Computed values

formula	space group	system	theory	remark	result	measured
MnSeO4	Pnma	nitrogen dopant on an oxygen site (2-fold site), doped with 6.25% nitrogen	PBEsol+U	not the ground state	total magnetic moment per cell 19 μ_B; highest spin magnetic moment among all atomic sites 4.631 μ_B	-
In3PdMg12	P4/mmm	neutral palladium on the indium site (site 2 of 2), 32-site supercell, all Δμ = 0 relative to the elemental phases	SevenNet-l3i5 (machine-learned potential)	-	formation energy -0.72 eV	-
HfSrB2C2	P-3m1	(11-20) facet, 4.4 Å thick film	r²SCAN	-	workfunction 2.49 eV	-
Ti3Mo3Ge2Si	P-62m	-	HSE	doubtful: it includes the strain energy of another functional's geometry	E_form -0.58 eV atom⁻¹	-
HgRbSbSe3	P21/c	(0 0 1) facet, 8.4 Å thick film	GGA-PBEsol	-	valence band maximum below the vacuum level 4.43 eV	-
ZnMgO2	Pmc21	neutral interstitial zinc, simulation box of 32 atoms	r²SCANh	-	calculated largest energy gap near the Fermi level 1.770 eV; calculated highest occupied to lowest unoccupied eigenvalue gap 1.184 eV	ZnMgO2 (alloy, P63mc): band gap = 4.5 eV (film)
NiRhSi4	R-3m	(11-20) facet, 3.9 Å thick film	r²SCAN+rVV10	-	calculated E_g 0.00 eV	-
Pb2TiNbO6	P4/mmm	Zr substituting for Ti, 1 in 4	rev-vdW-DF2	doubtful: it includes the strain energy of another functional's geometry	ΔE_sub -0.47 eV	-
RbK2Cl3	Immm	(010) surface, 6.4 Å film	GGA-PBEsol	-	calculated E_g 4.92 eV	-
ZrScTe	P4/nmm	(1 0 1) facet, 10.9 Å thick film	HISS	-	density of states within about 0.2 eV of the Fermi energy 0.702 states/eV per atom	-
K2HgGeSe4	I-42m	(100) surface, 7.9 Å film	vdW-DF3-opt1	-	valence band maximum below the vacuum level 5.68 eV	-
Ge9C	R3m	(11-20) facet, 3.9 Å thick film	LDA	doubtful: it includes the strain energy of another functional's geometry	E_surf 0.77 J/m2	-